- SbSI (antimony sulfoiodide) (Pnma), starting from the orthorhombic Pnma phase: HSE06@PBE computed smallest direct gap 2.326 eV; vs experiment: smallest direct gap 1.88 eV (paraelectric, along c, 298 K, E parallel to c, absorption edge)
- SiGe (P3m1), ε_[0001] = +2%, uniaxial: hybrid DFT (HSE06) computed smallest direct gap 1.562 eV
- epsilon-indium monoselenide, under biaxial strain of -2.4% in the (0001) plane: HSE06@PBE computed smallest direct gap 1.365 eV; vs experiment: unstrained InSe (P-6m2): band gap 1.31 eV (4 K, near-band-edge photoluminescence peak)
- Al3P2As (Imm2), under biaxial strain of +0.8% in the (001) plane: HSE06@PBE computed smallest direct gap 2.277 eV
- ScGaAlN3 (I4mm), under biaxial strain of -3% in the (001) plane, other dimensions fixed: DFT (PBE) computed smallest direct gap 0.691 eV
- SiO2 (Cc): HSE06@PBE computed smallest direct gap 7.423 eV; vs experiment: SiO2 (P42/mnm): optical gap 8.75 eV (single crystal, 290 K, optical absorption threshold)
- Al4Se3S (P3m1), +0.8% biaxial strain in the (0001) plane: HSE06@PBE computed smallest direct gap 2.858 eV
- ZrGeO4 (zirconium germanate) (I-4m2): HSE06@PBE computed smallest direct gap 5.092 eV
- W3S5Te, 2D sheet: hybrid DFT (HSE06) computed smallest direct gap 2.415 eV
- YLuSi2O7 (C2), +2% uniaxial strain along [001]: DFT (PBE) computed smallest direct gap 4.779 eV
- GeSi3O8 (C2/m), ε_[001] = +1%, uniaxial: PBE+D3(BJ) computed smallest direct gap 3.982 eV
- cubic PTO, Pmmm initial structure: DFT (PBE) computed smallest direct gap 1.500 eV